Computed values

According to PET-OMAD-S (machine-learned potential), Ge1 Si1 W1 (space group Pm) has an isotropic shear modulus μ (Hill approximation) of 153.2 GPa and a VRH-averaged elastic modulus E of 366.4 GPa.

At the PET-OMat-S (machine-learned potential) level, Co1 Hf1 P1 Zr1 (space group P21/m) (-1.5% [100] uniaxial strain) shows an E(ε) − E(0) of 2.202 meV per atom and a uniaxial stress (+ tensile, − compressive) of -2.852 GPa.

At the PBE+D3(BJ) level, ordered W0.75Mo0.25S2 (space group P-6m2) (biaxial ε_∥ = -3%, (0001) plane) (remark: without LO-TO splitting) shows a maximum zone-center phonon frequency (no LO-TO splitting) of 478 cm-1.

In experiments on Hf1 O2 (P21/c), the volume is 11.53 Å³/atom (diffraction). At the DFT-PBEsol level, Hf1 O2 (space group P3121) (remark: doubtful) shows a mean atomic volume of 24.2 Å3/atom.